First-principles data

DFT (PBEsol) predicts that V7Mn (Im-3m, No. 229) has a density of 6.83 g/cm³ and a states at Fermi level of 1.45 per eV per atom.
r2SCAN+U gives AlVO4 (I-4, No. 82) a net magnetic moment of 0.00 μB/atom.
DFT (r2SCAN) predicts that VNiP (P-62m) (no spin) has a volume of 11.5 Å³/atom.
DFT (r2SCAN) predicts that LiTaN2 (R-3m) (no spin) has a bulk modulus of 151 GPa.
DFT (r2SCAN) predicts that LiB2C2 (Pnnm, No. 58) has a density of C p states at the Fermi level of 0.174 per eV per atom of any kind.
DFT (r2SCAN) gives Li2BeCO4 (I-4, No. 82) a density of 2.75 g/cm³, an energy above competing phases of 149 meV/atom and a cohesive energy of 5.36 eV/atom.
PBE against the same mixture gives Li4CoO4 (Cmcm, No. 63) (compare: mixture) an energy in PBE above the mixture of its competing phases of 69 meV per atom.
DFT (r2SCAN) predicts that TmRuGa3 (Pm-3m) (remark: 4f moments left out) has a net magnetic moment of 0.00 μB/atom.
DFT (r2SCAN) predicts that CaLa2S4 (Pbam, No. 55) has a net magnetic moment of 0.00 μB/atom.
DFT (r2SCAN) gives Sr3Co2W2O12 (P-4m2, No. 115) a density of 7.02 g/cm³ and a cohesive energy of 5.83 eV/atom.
DFT (r2SCAN) predicts that Mn3Pt (P63/mmc) has a density of 10.27 g/cm³, a cohesive energy of 4.30 eV/atom and a states at Fermi level of 0.48 per eV per atom.
DFT (r2SCAN) predicts that Mo2FeSi2 (P4/mbm, No. 127) has a largest atomic moment of 2.83 μB, a magnetisation of 0.00 T, a size of the spin polarisation at Fermi level of 0.0 % and a lead of parallel spins over the best other order of -123 meV per magnetic atom.
hybrid DFT (HSE06) predicts that BiB2O3F3 (Cm, No. 8) has a calculated band gap of 5.50 eV.
DFT (r2SCAN) predicts that CoRuSi2 (P21, No. 4) (remark: the magnetic order is undecided) has a net magnetic moment of 0.00 μB/atom.
r2SCAN+U, harmonic gives Na2UF8 (I4/mmm, No. 139) a lowest optical phonon at Γ (negative if imaginary) by r2SCAN+U of -10 cm⁻¹, a highest phonon at Γ without the LO shift by r2SCAN+U of 578 cm⁻¹, a lowest phonon among the waves that double the cell (negative if imaginary) by r2SCAN+U of 28 cm⁻¹ and a top of the phonon spectrum by r2SCAN+U of 578 cm⁻¹.
r2SCAN+rVV10 gives Ba(PF6)2 (P-421m, No. 113) a density of 3.34 g/cm³, an energy above competing phases of 23 meV/atom and a cohesive energy of 4.51 eV/atom.
DFT (PBEsol) predicts that LiGaH4 (I41/amd, No. 141) has a calculated least direct gap of 4.05 eV.
DD-r2SCANH predicts that LiBeCl3 (C2221, No. 20) has a calculated band gap of 9.88 eV.
DFT (r2SCAN) gives BaCuSF (Cmcm, No. 63) a net magnetic moment of 0.00 μB/atom.
DFT (r2SCAN) predicts that Pt3VO8 (P-3m1) has a formation energy of -0.99 eV/atom.
hybrid DFT (HSE06) gives Ni2SiO4 (Fd-3m) a formation energy of -2.10 eV/atom. In the lab, it shows a formation enthalpy of -328 kcal/mol (spinel, 298 K).
r2SCAN+U predicts that Cs3Fe2O5 (C2) has a largest atomic moment of 3.40 μB, a magnetisation of 0.00 T and a lead of parallel spins over the best other order of -119 meV per magnetic atom.
hybrid DFT (HSE06) predicts that TlBF4 (I41/amd) has a volume of 16.2 Å³/atom. When TlBF4 (Pnma) is measured, the volume is 16.17 Å³/atom (diffraction).
DFT (r2SCAN) predicts that ScCr(BO3)2 (R-3) has a largest atomic moment of 2.46 μB, a magnetisation of 0.37 T and a lead of parallel spins over the best other order of 0.0 meV per magnetic atom.